First-principles data

r²SCAN predicts that fluorine substituting for oxygen (F_O) in MnIn2O4 (I41/amd) (1 out of 16) has a lattice constant a of 6.431 Å, a lattice constant c of 9.086 Å, a mean distance from the doped site to its 4 nearest neighbours of 2.339 Å and a change in volume per atom of 1.998 %.
GGA-PBEsol predicts that Cd substituting for Ga in InCuGa2O4 (P-6m2) (1 in 8) has a lattice constant a of 3.039 Å, a lattice constant c of 12.20 Å, a mean distance from the doped site to its 6 nearest neighbours of 2.200 Å and a change in volume per atom of 3.288 %.
GGA-PBE predicts that Sc2LaAlO6 (R3) has a lattice constant a of 5.425 Å and a lattice constant c of 14.45 Å.
Measurements on VCo2Sn (Fm-3m) find a = 5.96 Å (L2_1 Heusler). GGA-PBEsol predicts that VCo2Sn (Fm-3m) has a lattice constant a of 5.935 Å, a density of 9.133 g/cm³, a mean distance to the nearest neighbour of 2.570 Å and a shortest distance between two atoms of 2.570 Å.
GGA-PBEsol predicts that CdZn5O6 (R3) has a lattice constant a of 5.717 Å, a lattice constant c of 15.89 Å, a density of 5.927 g/cm³, a mean distance to the nearest neighbour of 1.988 Å and a mean distance from Zn to its 4 nearest neighbours of 1.981 Å.
GGA-PBEsol gives silicon substituting for aluminum (Si_Al) (site 2 of 2) in GaAl3As4 (P-3m1) (1 out of 12) a lattice constant a of 3.725 Å, a lattice constant c of 12.14 Å, a mean distance from the doped site to its 6 nearest neighbours of 2.585 Å and a change in volume per atom of -0.178 %.
When NbFeSb (F-43m) is measured, a = 5.95 Å (half-Heusler). GGA-PBE gives NbFeSb (F-43m) a lattice constant a of 5.954 Å.
GGA-PBEsol gives phosphorus substituting for carbon (P_C) (site 2 of 2) in 4H-carborundum (P63mc) (1 out of 16) a lattice constant a of 3.118 Å, a lattice constant c of 10.21 Å, a mean distance from the doped site to its 4 nearest neighbours of 2.168 Å and a change in volume per atom of 3.757 %.
GGA-PBEsol gives CoNiGeSi (Pmc21) a lattice constant a of 3.232 Å, a lattice constant b of 5.821 Å, a lattice constant c of 5.236 Å, a density of 7.363 g/cm³, a mean distance to the nearest neighbour of 2.287 Å and a shortest distance between two atoms of 2.273 Å.
r²SCAN predicts that Y3Pd4 (R-3) has a lattice constant a of 13.21 Å and a lattice constant c of 5.723 Å.
GGA-PBE gives PbCd2Zn3Se6 (Cm) a lattice constant a of 15.38 Å, a lattice constant b of 4.217 Å and a lattice constant c of 10.71 Å.
GGA-PBE predicts that InGaPAs (P3m1) has a lattice constant a of 4.125 Å and a lattice constant c of 13.65 Å.
GGA-PBEsol predicts that Ge2TeSe (R3m) has a lattice constant a of 4.041 Å and a lattice constant c of 40.62 Å.
When MgBr2 (P-3m1) is measured, the density is 3720 kg/m³ (298 K). PBE+D3(BJ) gives magnesium dibromide (C2/m) a lattice constant a of 6.606 Å, a lattice constant b of 3.814 Å, a lattice constant c of 6.264 Å, a density of 3.875 g/cm³, a mean distance to the nearest neighbour of 2.670 Å and a mean distance from Br to its 3 nearest neighbours of 2.670 Å.
Experimentally, CaBe2Ge2 (P4/nmm) has a = 4.02, c = 9.92 Å (diffraction) and a density of 4.21 g/cm³ (CaBe2Ge2 type, X-ray diffraction). GGA-PBE gives CaBe2Ge2 (P4/nmm) a lattice constant a of 4.033 Å, a lattice constant c of 9.909 Å, a density of 4.191 g/cm³, a mean distance to the nearest neighbour of 2.500 Å and a shortest distance between two atoms of 2.306 Å.
As measured, ZrNCl (R-3m) has a = 3.605, c = 27.672 Å (single crystal, single-crystal X-ray diffraction). PBE+D3(BJ) gives beta-zirconium chloronitride a lattice constant a of 3.593 Å and a lattice constant c of 27.49 Å.
GGA-PBEsol predicts that antimony substituting for silicon (Sb_Si) (next to 5 Si, 2 Ta and 3 W) in TaWGeSi3 (Amm2) (1 out of 18) has a lattice constant a of 4.637 Å, a lattice constant b of 4.635 Å, a lattice constant c of 8.095 Å, a mean distance from the doped site to its 10 nearest neighbours of 2.762 Å and a change in volume per atom of 1.732 %.
In experiments on GaAs (F-43m), a = 5.653 Å (zincblende, 300 K). GGA-PBE predicts that gallium monoarsenide has a lattice constant a of 5.767 Å.
GGA-PBE predicts that Cd2SeS (R3m) has a lattice constant a of 4.283 Å, a lattice constant c of 21.02 Å, a density of 5.009 g/cm³, a mean distance to the nearest neighbour of 2.596 Å and a mean distance from S to its 4 nearest neighbours of 2.589 Å.
GGA-PBEsol gives SnSi4C5 (Cm) a lattice constant a of 10.54 Å, a lattice constant b of 3.172 Å and a lattice constant c of 7.794 Å.
GGA-PBE gives calcium nitride fluoride (R-3m) a lattice constant a of 3.539 Å and a lattice constant c of 17.44 Å.
As measured, GaTe (monoclinic, C2/m) has a density of 5.44 g/cm³. PBE+D3(BJ) predicts that ε-gallium monotelluride has a lattice constant a of 4.089 Å, a lattice constant c of 16.52 Å, a density of 5.480 g/cm³, a mean distance to the nearest neighbour of 2.562 Å and a mean spacing of the layers of 8.258 Å.
r²SCAN predicts that Zn3S2Se (Cm) has a lattice constant a of 14.37 Å, a lattice constant b of 3.871 Å, a lattice constant c of 9.231 Å and a β of the conventional cell of 105.7 °.
GGA-PBE gives Ag2AlGaTe4 (I-4) a lattice constant a of 6.442 Å and a lattice constant c of 12.18 Å.
r²SCAN gives niobium substituting for zirconium (Nb_Zr) in cubic calcium zirconium trioxide (Nb doping level: 12.5%) a lattice constant a of 4.100 Å, a mean distance from the doped site to its 6 nearest neighbours of 2.005 Å and a change in volume per atom of -1.046 %.
GGA-PBEsol predicts that anatase hafnium dioxide (I41/amd) has a lattice constant a of 3.973 Å and a lattice constant c of 10.46 Å.
GGA-PBE gives Al7GaP4As4 (Pmm2) a lattice constant a of 7.948 Å, a lattice constant b of 7.949 Å and a lattice constant c of 5.613 Å.
As measured, La2O3 (P-3m1) has a = 3.93, c = 6.12 Å (powder X-ray diffraction). r²SCAN predicts that hexagonal La2O3 (P-3m1) has a lattice constant a of 3.931 Å and a lattice constant c of 6.120 Å.
r2SCAN+D3(BJ) gives lead substituting for antimony (Pb_Sb) in antimony(III) bromide (R-3) (1 out of 8) a lattice constant a of 7.066 Å, a lattice constant c of 19.04 Å, a mean distance from the doped site to its 6 nearest neighbours of 3.018 Å and a change in volume per atom of -3.523 %.
GGA-PBE predicts that Mg substituting for Sc in ScAlN2 (P3m1) (1 in 9) has a lattice constant a of 3.317 Å, a lattice constant c of 5.257 Å, a mean distance from the doped site to its 4 nearest neighbours of 2.067 Å and a change in volume per atom of -0.482 %.
GGA-PBEsol predicts that a (110) film of PbSnTe2 (about 10 Å thick ({100} on the underlying cubic axes)) has a lattice constant a of 6.366 Å, a lattice constant b of 6.369 Å, a mean distance to the nearest neighbour of 3.088 Å and a height between the outermost atoms of 6.343 Å.
PBE+D3(BJ) predicts that CdHgI4 (P-4m2) has a lattice constant a of 4.401 Å and a lattice constant c of 12.48 Å.